At the r2SCAN+rVV10 level, As2 Ga2 S3 Te3 in R3m (-1% biaxial strain in the (0001) plane) shows a lattice strain Δd/d0 of the (0001) planes of 0.997 %. At the PET-MAD-S 1.6+D3(BJ) (machine-learned potential) level, C3H5N3O4 in Cc (at 3 GPa) shows a volume per atom of 8.1 Å³/atom. When C3H5N3O4 (Cc) at ambient pressure is measured, the volume is 9.47 Å³/atom (173 K, diffraction). According to HSE06, Co1 Cu1 Pt2 in P4/mmm has a mean density of states in a window of roughly ±0.2 eV centred on EF of 0.332 states/eV per atom, a spin polarization ratio near the Fermi energy of -27.09 % and a largest local magnetic moment (spin contribution) of 2.394 μB. At the PBEsol level, SrCu6F8 in R-3 (+0.75% biaxial strain in the (0001) plane) shows a volume per atom of 12.3 Å³/atom. At the r2SCANh level, Pt2 Se8 Sn1 Zr1 in P1 (+1% biaxial strain in the (001) plane) shows a calculated direct band gap of 1.560 eV. According to rVV10+SOC, Al4 Ca2 Ga3 Li1 in P-4m2 has a mean density of states in a window of roughly ±0.2 eV centred on EF of 0.241 states/eV per atom. According to vdW-DF3-opt1, D019 Ti3Sn has a calculated Eg of 0.00 eV. At the HSE06 level, Mg5 Zr4 in I4/mmm (+1% biaxial strain in the (110) plane) shows a calculated Eg of 0.00 eV.